Calculated properties

GGA-PBEsol predicts that MnVO2S2 (Pm, monoclinic) (at 4 GPa) has a lattice parameter a of 4.989 Å, a b of 2.931 Å, a c lattice constant of 5.023 Å, a theoretical density of 4.568 g/cm3, an average nearest-neighbor distance of 1.960 Å and a shortest O nearest-neighbour distance of 1.762 Å.
GGA-PBE predicts that Ce2ZrO6 (P-3m1, trigonal) (+1.6% biaxial strain parallel to (0001)) has a lattice parameter a of 3.861 Å, a c lattice constant of 9.031 Å, a theoretical density of 6.656 g/cm3, an average nearest-neighbor distance of 2.264 Å, a shortest O nearest-neighbour distance of 2.133 Å and a longest center-to-vertex distance in the O coordination polyhedron of 2.738 Å.
DFT-LDA predicts that K3Cl2I (P-6m2) (at 2 GPa) has a lattice parameter a of 4.187 Å, a c lattice constant of 11.60 Å, a theoretical density of 2.970 g/cm3, an average nearest-neighbor distance of 3.048 Å, a shortest I nearest-neighbour distance of 3.273 Å and a longest center-to-vertex distance in the I coordination polyhedron of 3.273 Å.
r²SCAN gives ordered Ta0.5Nb0.5VO5 (Pm, monoclinic) (-2.4% biaxial strain parallel to (100)) a lattice parameter a of 4.088 Å, a b of 3.624 Å, a c lattice constant of 12.05 Å, a theoretical density of 4.982 g/cm3, an average nearest-neighbor distance of 1.750 Å and a shortest V nearest-neighbour distance of 1.579 Å.
GGA-PBEsol gives ZnSnO2 (Pm, monoclinic) a lattice parameter a of 3.505 Å, a b of 3.386 Å, a c lattice constant of 5.176 Å, a theoretical density of 6.028 g/cm3, an average nearest-neighbor distance of 2.008 Å and a lattice angle β of the conventional cell of 104.3 °.
GGA-PBEsol gives a 2D sheet of GeSe (germanium monoselenide) a lattice parameter a of 3.940 Å, a b of 4.052 Å, an average nearest-neighbor distance of 2.506 Å, an out-of-plane distance between the outermost atoms of 2.652 Å, a shortest Se nearest-neighbour distance of 2.506 Å and a longest center-to-vertex distance in the Se coordination polyhedron of 2.670 Å.
GGA-PBE predicts that DyMnIn (Pnma, orthorhombic) has a lattice parameter a of 7.225 Å, a b of 4.712 Å and a c lattice constant of 8.093 Å.
rVV10 gives Ta2Si4C5 (R-3m, rhombohedral) a lattice parameter a of 3.100 Å, a c lattice constant of 45.82 Å, a theoretical density of 6.980 g/cm3 and an average nearest-neighbor distance of 1.970 Å.
GGA-PBE predicts that CsCl-type TaMo (+1% biaxial strain parallel to (111)) has a lattice parameter a of 3.240 Å, a theoretical density of 13.53 g/cm3, an average nearest-neighbor distance of 2.766 Å, a shortest Ta nearest-neighbour distance of 2.766 Å, a longest center-to-vertex distance in the Ta coordination polyhedron of 2.819 Å and an out-of-plane strain ε⊥ for the (111) orientation of -1.094 %.
GGA-PBE gives LiY3Pd2Hg2 (R-3m, rhombohedral) a lattice parameter a of 4.645 Å, a c lattice constant of 31.85 Å, a theoretical density of 7.431 g/cm3 and an average nearest-neighbor distance of 2.872 Å.
r²SCAN+rVV10 gives WReSe4 (P-6m2) (at 6 GPa) a lattice parameter a of 3.242 Å, a c lattice constant of 12.34 Å, a theoretical density of 10.14 g/cm3, an average nearest-neighbor distance of 2.508 Å and an average nearest-neighbor distance at the 3-coordinate Se site of 2.508 Å.
GGA-PBE gives CoPt3GeSi3 (Pm, monoclinic) (+1% biaxial strain parallel to (010)) a lattice parameter a of 5.563 Å, a b of 3.526 Å, a c lattice constant of 6.065 Å, a theoretical density of 11.18 g/cm3, an average nearest-neighbor distance of 2.391 Å and a shortest Ge nearest-neighbour distance of 2.380 Å.
GGA-PBEsol predicts that Ga2AlN3 (Cm, monoclinic) ([100] axis strained uniaxially by +3%) has a lattice parameter a of 11.97 Å, a b of 3.143 Å, a c lattice constant of 7.426 Å, a theoretical density of 5.138 g/cm3, an average nearest-neighbor distance of 1.923 Å and a shortest Ga nearest-neighbour distance of 1.934 Å.
GGA-PBE gives TmCu5Co4Sn4 (I4/mcm, tetragonal) a lattice parameter a of 8.413 Å and a c lattice constant of 12.50 Å.
GGA-PBEsol gives MoAs (molybdenum monoarsenide) (I41md, tetragonal) (+1% biaxial strain parallel to (001)) a lattice parameter a of 3.360 Å, a c lattice constant of 11.37 Å, a theoretical density of 8.841 g/cm3, an average nearest-neighbor distance of 2.548 Å, a shortest Mo nearest-neighbour distance of 2.548 Å and a longest center-to-vertex distance in the Mo coordination polyhedron of 2.552 Å.
In experiments on CoAl (B2, Pm-3m), the density is 6.14 g/cm³ (from lattice parameters). GGA-PBEsol gives CoAl (R-3m) (spins ferromagnetic) a lattice parameter a of 2.682 Å, a c lattice constant of 11.51 Å, a theoretical density of 5.970 g/cm3 and an average nearest-neighbor distance of 2.465 Å.
GGA-PBEsol predicts that ordered Sn0.25Ge0.75 (R3m, rhombohedral) (+1% biaxial strain parallel to (0001)) has a lattice parameter a of 4.212 Å, a c lattice constant of 20.39 Å, a theoretical density of 5.352 g/cm3, an average nearest-neighbor distance of 2.517 Å, a shortest Ge nearest-neighbour distance of 2.457 Å and a longest center-to-vertex distance in the Ge coordination polyhedron of 2.650 Å.
r²SCAN predicts that Pb2BiNbO6 (P4/mmm) (at 4 GPa) has a lattice parameter a of 4.197 Å, a c lattice constant of 8.373 Å, a theoretical density of 9.147 g/cm3, an average nearest-neighbor distance of 2.215 Å, a shortest Pb nearest-neighbour distance of 2.955 Å and a longest center-to-vertex distance in the Pb coordination polyhedron of 2.973 Å.
GGA-PBE predicts that CsCu3S2 (P-3m1, trigonal) ([1-100] axis strained uniaxially by -3%) has a lattice parameter a of 5.312 Å, a c lattice constant of 6.821 Å, a theoretical density of 3.783 g/cm3, an average nearest-neighbor distance of 2.417 Å, a shortest Cs nearest-neighbour distance of 3.611 Å and a longest center-to-vertex distance in the Cs coordination polyhedron of 3.634 Å.
GGA-PBEsol gives GaB12C2 (R-3m, rhombohedral) ([0001] axis strained uniaxially by +1.2%) a lattice parameter a of 5.622 Å, a c lattice constant of 12.93 Å, a theoretical density of 3.145 g/cm3, an average nearest-neighbor distance of 1.692 Å, a shortest B nearest-neighbour distance of 1.583 Å and a longest center-to-vertex distance in the B coordination polyhedron of 1.886 Å.
r²SCAN gives Sn2Ge3 (Cm) a lattice parameter a of 14.13 Å, a b of 4.272 Å, a c lattice constant of 10.45 Å, a theoretical density of 5.497 g/cm3, an average nearest-neighbor distance of 2.535 Å and a lattice angle β of the conventional cell of 119.3 °.
GGA-PBE predicts that DyV4Al8 (I4/mmm) has a lattice parameter a of 9.092 Å and a c lattice constant of 5.228 Å.
As measured, unstrained LaAlH6 (R-3m) has a = 6.514, c = 6.327 Å (synchrotron powder XRD). GGA-PBEsol predicts that LaAlH6 (R-3m) (+0.5% biaxial strain in the (0001) plane) has a lattice parameter a of 6.467 Å, a c lattice constant of 6.243 Å, a theoretical density of 3.788 g/cm3, an average nearest-neighbor distance of 1.821 Å, a shortest La nearest-neighbour distance of 2.403 Å and a longest center-to-vertex distance in the La coordination polyhedron of 2.408 Å.
GGA-PBE predicts that CoNi3Si8 (C2/m, monoclinic) (+1.5% biaxial strain parallel to (010)) has a lattice parameter a of 12.88 Å, a b of 3.788 Å, a c lattice constant of 6.708 Å, a theoretical density of 4.742 g/cm3, an average nearest-neighbor distance of 2.339 Å and a shortest Si nearest-neighbour distance of 2.328 Å.